When orthorhombic Li₃VO₄ [Pmn2₁, No. 31] (+1.5% (001) biaxial strain, out-of-plane dimension fixed) is calculated with PBEsol, the static permittivity is 7. Experiment gives unstrained Li3VO4 (Pmn21) a static permittivity of 6.65 (powder, microwave dielectric measurement). When wurtzite AlP [P63mc] (at 1 GPa) is calculated with PBEsol, the static permittivity is 11. As measured, AlP (zincblende, F-43m) at ambient pressure has a static permittivity of 9.8. When 4H-SiC (ε = +1% along [0001], all other strain components zero) is calculated with PBEsol, the static permittivity is 11. Experimentally, SiC (4H, P63mc) has a static permittivity of 10 (298 K, undoped). When cubic Rb₂SiF₆ ([001] axis strained uniaxially by -0.5%) is calculated with r2SCAN, the static permittivity is 5. We ran LDA on cubic SrTiO₃ [Pm3̄m, No. 221] (at a pressure of 20 GPa) and found that its static permittivity is 105. Experiment gives SrTiO3 (Pm-3m) at ambient pressure a static permittivity of 320 (ceramic, at 50 Hz, zero-bias value, Schering bridge). We ran PBEsol on SrFBr [P4/nmm] (on the lattice of SrFCl) and found that its static permittivity is 7. When rhombohedral ordered AlP₀.₅As₀.₅ [R3m, No. 160] is calculated with PBE, the static permittivity is 11. When monoclinic Cs₂O₆IBr [Cm, No. 8] is calculated with PBEsol, the static permittivity is 7.